## CoNi3Se4 in P-43m
MACE-MPA-0 (machine-learned potential) results
ΔE_f: -0.2 eV atom⁻¹

## ReCo2Si in Fm-3m
PBEsol results
ΔE_f: 0.0 eV atom⁻¹

## L10 NiFe in P4/mmm
EAM (force field) results
atomic volume: 11 A^3/atom
expt.: volume = 11.49 Å³/atom (diffraction)

## ZnGa2S2TeSe in P1, -0.8% [001] uniaxial strain
SCAN+rVV10 results
lowest photon energy hν with α ≥ 10 μm⁻¹: 2.729 eV
589 nm reflectivity: 25.82 %
real part of the complex refractive index at 589 nm: 3.063
589 nm extinction coefficient: 0.104
real part of the complex refractive index at 193 nm: 2.120
193 nm extinction coefficient: 2.167